DFT results

BiSb₃S₆ (space group No. 11) by r²SCAN+rVV10 -> mean atomic volume 24.8 A^3/atom
K4Bi2O5 (space group P-1) by DFT-r2SCAN -> density ρ 4.79 g/cm³, energy relative to the most stable decomposition products 3 meV/atom, cohesive energy 3.52 eV per atom
Nb₂CuAl₃ (space group No. 212) by DFT-r2SCAN -> ratio of the two largest principal plasma energies (smaller/larger) 1, solar absorptivity of a planar surface 45 %, luminous transmittance in daylight (10 nm film) 21 %, quasi-static Q_LSPR (−ε_1/ε_2) at 633 nm 0.00, reflectance (633 nm) 52 %, reflectance difference between polarizations at 633 nm 0 points
Ag₂CdGeTe₃S (space group No. 8) by DFT-HSE06 -> calculated electronic band gap 0.68 eV
Ga2As2Te5 (space group C2/m) by r²SCAN+rVV10 -> E_f -0.12 eV per atom
Mo2CoB2 (space group Immm) by DFT-r2SCAN -> density ρ 8.93 g/cm³, energy relative to the most stable decomposition products -8 meV/atom, cohesive energy 6.13 eV per atom, total DOS at the Fermi energy 0.52 per eV per atom
AgZn₂AlO₄ (space group No. 121) by DFT-HSE06 -> E_f -1.71 eV per atom
Li2Fe3WO8 (space group C2) by r²SCAN+U with the gap of HSE06, with independent particles -> imaginary refractive index k of the film at 248 nm 0.80, film refractive index at 248 nm 2.43
Ba₂SrB₁₈ (space group No. 123) by DFT-r2SCAN -> phonon mean-free-path at a normalised accumulated thermal conductivity of 0.5 at 300 K (Peierls–Boltzmann equation, r²SCAN) 163.9 nm, fractional four-phonon contribution to the inverse lifetime of heat-carrying phonons at 300 K from Boltzmann transport theory at the r2SCAN level 6.0 %, relative increase in r²SCAN κ_lat at T = 300 K on removing phonon-isotope scattering 14.1 %
Sr₄Cu₂O₇ (space group No. 14) by r²SCAN+U+rVV10 -> mean atomic volume 13.7 A^3/atom
Y₂Ir₃Si (space group No. 166) by DFT-r2SCAN -> density ρ 12.49 g/cm³, energy relative to the most stable decomposition products 24 meV/atom, cohesive energy 6.71 eV per atom, total DOS at the Fermi energy 0.57 per eV per atom
SrMg3Ga2 (space group C2/m) by DFT-r2SCAN -> photon-energy span of the hyperbolic band 0.00 eV, CIELAB chroma 1, CIELAB L* 82, a* 1, b* value -1, minimum plasma energy over polarizations 2.92 eV
AgIn₃As₂S₂(001) slab (space group No. 115) by r²SCAN+rVV10 (remark: may be polar) -> specific surface energy 0.96 J/m²
Zr₂PS₂ (space group No. 166) by phonons alone in r²SCAN, at 300 K -> r2SCAN electron mean free path at 300 K 2.3 nm
ZnIn₂SnN₄(111) slab (space group No. 121) by DFT-r2SCAN (remark: may be polar) -> specific surface energy 1.85 J/m²
Bi₄As₃S (space group No. 6) by r²SCAN, from the optical spectrum -> intraband plasma frequency 4.62 eV
ScHf₃N₄ (space group No. 221), element: Sc by r²SCAN, harmonic -> min ω_opt(Γ) (r2SCAN, < 0 if imaginary) 150 cm^-1, r2SCAN maximum zone-center phonon frequency without the nonanalytic correction 512 cm^-1, lowest wavenumber of the cell-doubling phonons calculated with r2SCAN (negative if imaginary) 111 cm^-1, r²SCAN minimum phonon frequency (negative if imaginary, otherwise set to 0) 0 cm^-1, upper limit of the r2SCAN phonon spectrum 554 cm^-1, mean phonon wavenumber at the r²SCAN level 339 cm^-1
Ag₂Ga₂SeS₃ (space group No. 5) by DD-r²SCANH with spin-orbit coupling -> calculated electronic band gap 2.33 eV
BaAg6Ge2 (space group P4/mmm) by r²SCAN+rVV10 -> E_f -0.17 eV per atom
Y₂HfO₅ (space group No. 63) by Boltzmann equation in the hybrid HSE06 -> off-diagonal share of the lattice thermal conductivity at 300 K in an HSE06 BTE calculation 3.09 %, max/min LTC anisotropy at 300 K (DFT-HSE06 + BTE) 1.58, lattice thermal conductivity along the least conductive direction at 300 K (BTE, HSE06) 8.10 W/(m·K), mean ratio of phonon linewidth to phonon frequency at 300 K from the Boltzmann equation with HSE06 force constants 1.65 %, HSE06-BTE ⟨κ_l⟩ at 300 K 10.95 W/(m·K), orientation-averaged phonon thermal conductivity at 300 K for a crystallite size of 20 nm, calculated with the HSE06 hybrid functional 3.89 W/(m·K)
ThBiSb (space group P4/nmm) by vdW-DF-cx -> E_f -0.71 eV per atom
Fe₂Pd (space group No. 227) by DFT-r2SCAN -> G-modulus 86 GPa, Young modulus 222 GPa
MgZn3Se4 (space group I-42m), (102) surface by DFT-r2SCAN -> ionization energy 6.11 eV
La₂HgO₂ (space group No. 139) by DFT-r2SCAN -> G-modulus 23 GPa, Young modulus 61 GPa
La₂ReO₅ (space group No. 87), gap: HSE06, wavelength: 2000, pitch: 900, height: 1000 by r²SCAN+rVV10 with the gap of HSE06, with independent particles -> film refractive index at 2000 nm 2.30, imaginary refractive index k of the film at 2000 nm 0.00
SrCa2O3 (space group P-3m1), (10-12) surface by DFT-r2SCAN -> specific surface energy 0.69 J/m²
K₂TeSe₃ (space group No. 14) by r²SCAN+rVV10 -> κ_L along a at 300 K (BTE, r2SCAN) 0.37 W/(m·K), κ_lat,b (300 K, BTE, r2SCAN) 0.83 W/(m·K), c-axis lattice thermal conductivity at 300 K from the Boltzmann transport equation with r2SCAN 0.56 W/(m·K), phonon mean-free-path at a normalised accumulated thermal conductivity of 0.5 at 300 K (Peierls–Boltzmann equation, r²SCAN) 4.4 nm, r2SCAN-BTE orientationally averaged lattice thermal conductivity at 300 K in the isotopically pure limit 0.59 W/(m·K), fractional four-phonon contribution to the inverse lifetime of heat-carrying phonons at 300 K from Boltzmann transport theory at the r2SCAN level 16.6 %
Mn₅VO₈ (space group No. 2) by r²SCAN+U -> calculated electronic band gap 1.48 eV
HfGeO₄ (space group No. 141) by DFT-r2SCAN -> mean atomic volume 11.6 A^3/atom [lab value: HfGeO4 (I41/a): volume = 10.34 Å³/atom (diffraction)]
Cu2CdSnTe2Se2 (space group Fmm2), (010) surface by r²SCAN+rVV10 -> specific surface energy 0.49 J/m²
CaGe₂O₃ (space group No. 62) by DFT-r2SCAN -> calculated electronic band gap 1.37 eV
AgCd₂BS₄(210) slab (space group No. 31) by DFT-r2SCAN -> specific surface energy 0.34 J/m²